Calculated properties

PBEsol gives InScTl₂Se₄ (P2/m) a ΔHf of -0.84 eV atom⁻¹.

vdW-DF-C09 predicts that ZrRuFeGe (F-43m) has a modulus of rigidity (Hill average) of 78.76 GPa, a VRH Young's modulus of 208.5 GPa, an elastic stiffness c11 of 330.9 GPa, an elastic stiffness c12 of 130.3 GPa, an elastic stiffness c44 of 66.96 GPa and a Voigt-Reuss-Hill Poisson ratio ν_VRH of 0.324.

Experimentally, unstrained ZnV2O6 (C2) has a volume of 11.07 Å³/atom (diffraction). PBEsol predicts that brannerite-type zinc metavanadate (C2/m) (-3% isotropic strain within the (010) plane) has a volume of 10.4 Å³ per atom.

r2SCAN gives V₃CP (Cmcm) a longest V–neighbour distance in the first coordination sphere of 2.071 Å.

r2SCAN predicts that Li₁₂As₂BiP (Imm2) has a unit-cell parameter a of 4.417 Å, a b-axis length of 15.78 Å, a c-axis length of 7.666 Å, a density ρ of 2.941 g/cc, a mean nearest-neighbour distance of 2.550 Å and a shortest Bi–neighbor distance in the first coordination shell of 2.650 Å.

PBEsol gives Ta₂NiSi₂ (P4/mbm) an elastic stiffness c33 of 280.1 GPa, an elastic stiffness c44 of 149.7 GPa, a Voigt-Reuss-Hill Poisson ratio ν_VRH of 0.304, a longitudinal acoustic velocity (polycrystalline average) of 5.574 km/s, a speed of sound (shear waves, polycrystal) of 2.956 km/s and a Debye temperature ΘD from the average sound velocity of 407.2 K.

HSE06 gives ScRuZn₅ (P4/mmm) a ΔHf of -0.14 eV atom⁻¹.

PBEsol gives BaCuAs (I4₁md) a ΔHf of -0.74 eV atom⁻¹.

r2SCAN gives Pd₅AuAgIn₅ (Cm) a volume of 20.6 Å³ per atom.

PBEsol gives Ba₃FeTa₂O₉ (P-3m1) (+3% isotropic strain within the (0001) plane) a volume of 14.0 Å³ per atom.

SG4 predicts that WAl₈ (I4/mmm) has a density of states N(E) averaged over approximately EF ± 0.2 eV of 0.490 states/eV per atom.

PBEsol gives FeCoGa (I4mm) a density of states N(E) averaged over approximately EF ± 0.2 eV of 0.729 states/eV per atom, a mean Fermi speed of 3.279 10⁵ m/s, a spin polarisation of the electronic states near the Fermi level of -38.88 %, a modulus of rigidity (Hill average) of 60.94 GPa, a VRH Young's modulus of 163.2 GPa and an elastic stiffness c11 of 191.4 GPa.

PET-OMat-S (machine-learned potential) gives WPt6Ga (P4/mmm) a ΔHf of -0.34 eV atom⁻¹.

In the lab, unstrained Mo2FeB2 (P4/mbm) shows a volume of 10.60 Å³/atom (diffraction). SevenNet-l3i5 (machine-learned potential) predicts that Mo₂FeB₂ (molybdenum iron boride) (P4/mbm) (+0.8% isotropic strain within the (110) plane) has a volume of 10.6 Å³ per atom.

PET-OMat-S (machine-learned potential) predicts that CaLaAuGa (F-43m) has a volume of 25.9 Å³ per atom.

LDA gives VCuCd2 (P4/mmm) (remark: not the ground state) a net magnetic moment μ of 0.43 μ_B/atom.

HSE06 predicts that Ge₇S₅SeTe (R3m) has a calculated Eg^dir of 0.950 eV.

PBEsol predicts that Ta3Fe5 (R32) has a R at 589 nm of 62.98 %, a real part of the complex refractive index at 589 nm of 3.974, an imaginary part of the refractive index at 589 nm of 4.266, a real part of the complex refractive index at 193 nm of 1.228 and an imaginary part of the refractive index at 193 nm of 2.740.

PBEsol gives TaCu₄Al₃ (P4/mmm) a density of states N(E) averaged over approximately EF ± 0.2 eV of 0.239 states/eV per atom, a modulus of rigidity (Hill average) of 74.14 GPa, a VRH Young's modulus of 191.2 GPa, an elastic stiffness c11 of 221.4 GPa, an elastic stiffness c12 of 117.7 GPa and an elastic stiffness c13 of 125.6 GPa.

r2SCAN gives CaAgSe₂ (P4/mmm) a unit-cell parameter a of 4.053 Å, a c-axis length of 5.742 Å, a density ρ of 5.384 g/cc and a mean nearest-neighbour distance of 2.866 Å.

r2SCAN predicts that GeSi₂O₆ (C222) has an electron effective mass m* of 0.54 m₀.

SCAN predicts that Ru₂Si (P-62m) has a density of states N(E) averaged over approximately EF ± 0.2 eV of 1.178 states/eV per atom.

Experimentally, ZnO (hexagonal, P63mc) has a band gap of 3.35 eV. HSEsol gives B1 zinc monoxide a calculated Eg^dir of 3.876 eV.

LDA predicts that In2Ga2PSb3 (P3m1) (at 6 GPa) has a volume of 26.3 Å³ per atom.